| Compound | Symmetry | Functional | Result | experiment |
|---|---|---|---|---|
| KFe$_{2}$S$_{3}$ | Cmcm, No. 63 | r2SCAN | cell volume per atom 23 Å³ per atom | volume = 22.51 Å³/atom (diffraction) |
| Nb$_{4}$FeSi | P4/mcc, No. 124 | r2SCAN, from the optical spectrum | Drude plasma frequency 2.00 eV | - |